{"formula": "ordered In0.5Ga0.5P0.25As0.75", "sg": "Pm, monoclinic", "case": "(001) in-plane biaxial strain of -3.6%", "xc": "DFT (PBEsol)", "ΔE vs. the undeformed cell [meV/atom]": 26.77, "mean biaxial stress (tension positive) [GPa]": -4.872}
{"formula": "InGa5As3Sb3", "sg": "Cm, monoclinic", "xc": "PBEsol+D3", "remark": "doubtful: it includes the strain energy of another functional's geometry", "heat of formation [eV/atom]": -0.17}
{"formula": "ordered Hf0.5Zr0.5O2", "sg": "P-4m2, tetragonal", "case": "uniaxial strain ε = +1.6% along [110]", "xc": "r2SCAN meta-GGA", "effective mass of electrons [m_0]": 0.89}
{"formula": "Ge3Si2C", "sg": "P3m1, trigonal", "case": "(0001) in-plane biaxial strain of -1.5%", "xc": "AM05", "density of electronic states g(E) within roughly 0.2 eV on either side of the Fermi level [states/eV per atom]": 0.117, "ΔE vs. the undeformed cell [meV/atom]": 5.148, "mean biaxial stress (tension positive) [GPa]": -2.820}
{"formula": "ZnSiO3", "sg": "R32", "case": "+3% uniaxial strain along [11-20]", "xc": "rigid-ion Morse (force field)", "ΔE vs. the undeformed cell [meV/atom]": 4.695, "longitudinal stress in uniaxial tension (+) or compression (−) [GPa]": 4.914}
{"formula": "magnesium tin nitride", "sg": "P3m1, trigonal", "xc": "DFT-LDA", "volume per atom [A^3/atom]": 13.7}
{"formula": "FeCoPtNi", "sg": "Pmmm", "case": "+0.75% biaxial strain in the (001) plane", "xc": "WC", "calculated band gap E_g [eV]": 0.00}
{"formula": "tetramanganese nitride", "sg": "Pm-3m, cubic", "case": "(111) in-plane biaxial strain of +2.4%", "xc": "DFT (PBEsol)", "remark": "doubtful", "magnetic moment per atom [μB/atom]": 0.28, "measured": "unstrained Mn4N (Pm-3m): saturation moment per atom = 0.22 μB"}